Computed values

| crystal | symmetry | system | functional | remark | result | experiment |
|---|---|---|---|---|---|---|
| 2H-GaP | - | - | DFT-PBE | doubtful: it includes the strain energy of another functional's geometry | ΔE relative to the ZB phase 11.15 meV atom⁻¹ | - |
| ordered In₀.₂₅Ga₀.₇₅Se | P3m1 | - | PBE+D3(BJ) | - | effective mass of electrons 0.10 m_e | - |
| Pt3PdGe4 | Pm | - | DFT-PBE | - | mean density of states in a window of roughly ±0.2 eV centred on E_F 0.275 states/eV per atom | - |
| MgMnTe2 | Cm | +0.75% uniaxial strain along [001] | DFT-PBEsol | - | max. atomic spin moment m_s 4.135 μB; elastic strain energy 0.197 meV atom⁻¹; uniaxial tensile stress (negative in compression) 0.279 GPa | - |
| InGaO3 | R3c | +1% biaxial strain in the (10-10) plane | DFT-PBEsol | - | elastic strain energy 1.649 meV atom⁻¹; average in-plane normal stress (+ tensile, − compressive) 2.648 GPa | - |
| VZrHfN₃ | Imm2 | - | DFT-PBEsol | - | mean density of states in a window of roughly ±0.2 eV centred on E_F 0.397 states/eV per atom | - |
| HfCl₄ | P2/c | - | DFT-PBEsol | - | calculated smallest direct gap 3.979 eV | - |
| K₄OI₂ | I4/mmm | biaxially strained by +1% in the (100) plane | PET-OMat-S+D3(BJ) (machine-learned potential) | - | elastic strain energy 0.834 meV atom⁻¹; average in-plane normal stress (+ tensile, − compressive) 0.374 GPa | - |
| HfY₂BaO₆ | R32 | - | MACE-MPA-0 (machine-learned potential) | - | softest optical mode frequency at q = 0 (negative if unstable) -234.5 cm⁻¹ | - |
| NbTe₂ | - | nanosheet, biaxial in-plane strain ε = +2.4% | rSCAN | - | work function Φ 5.30 eV | - |
| V₂S₅ | P2/m | 1.5 GPa | DFT-r2SCAN | - | magnetic moment per atom 0.09 μ_B/atom | - |
| NaCl-type InP | - | - | GFN1-xTB (tight binding) | - | Θ_D (elastic) 359.1 K | InP (F-43m): Debye temperature 321 K |
| Mn2CdZn | P4/mmm | - | PET-OMat-S (machine-learned potential) | - | bulk modulus B_0 79 GPa | - |
| PtSiCSn | P3m1 | biaxially strained by -0.75% in the (0001) plane | optB88-vdW | - | mean density of states in a window of roughly ±0.2 eV centred on E_F 0.304 states/eV per atom; elastic strain energy 0.416 meV atom⁻¹; average in-plane normal stress (+ tensile, − compressive) -1.099 GPa | - |
| Al₂In₄As₃Sb₃ | Cm | - | PET-OMat-S (machine-learned potential) | - | shear modulus (VRH average) 22.40 GPa; Young's modulus (Voigt–Reuss–Hill average) 57.70 GPa; Poisson's ratio (Hill) 0.288; Vickers hardness H_V from an empirical formula 3.383 GPa; polycrystalline longitudinal elastic wave velocity v_l 3.887 km/s; shear sound speed (polycrystalline) 2.122 km/s | - |
| CuTlO | P4₃22 | - | DFT-PBEsol | without LO-TO splitting | top zone-centre optical mode 657 cm⁻¹ | - |
| ordered Mg₀.₅Cd₀.₅SnO₃ | R3 | uniaxially strained by +1.5% along [0001] | PET-OMAD-S+D3(BJ) (machine-learned potential) | - | volume per atom 12.0 Å³/atom | - |
| Cr₄CN₃ | Cmmm | - | DFT-PBEsol | - | mean density of states in a window of roughly ±0.2 eV centred on E_F 0.744 states/eV per atom; spin polarization near E_F 36.05 %; max. atomic spin moment m_s 1.752 μB | - |
| ordered Mg₀.₅Zn₀.₅Al₂O₄ | F-43m | - | PBEsol+D3(BJ) | doubtful: it includes the strain energy of another functional's geometry | ΔH_f -2.89 eV atom⁻¹ | - |
| YCl₃ | - | nanosheet | DFT-PBE | - | reciprocal of the direction-averaged inverse hole effective mass 1.584 m_e | - |
| ZrS₂ | - | nanosheet, uniaxial Δa/a_0 = +1.5% at fixed transverse dimensions, with a the shortest lattice vector | DFT-HSE06 | - | IP 6.97 eV | - |
| Sn₃ZrS₆Te₂ | Cm | (001) plane strained biaxially by +3.6%, remaining dimensions unchanged | DFT-PBE | - | mean density of states in a window of roughly ±0.4 eV centred on E_F 0.253 states/eV per atom; average in-plane normal stress (+ tensile, − compressive) 1.431 GPa | - |
| Ni | - | - | DFT-PBEsol | doubtful | magnetic moment per atom 0.60 μ_B/atom | saturation moment per atom 0.6 μB (bulk) |
| GaAl3N4 | P3m1 | - | HSE06@PBE | - | calculated smallest direct gap 4.707 eV | Al0.75Ga0.25N (alloy, wurtzite, P63mc): band gap 5.25 eV (film, 300 K, deep-UV photoluminescence) |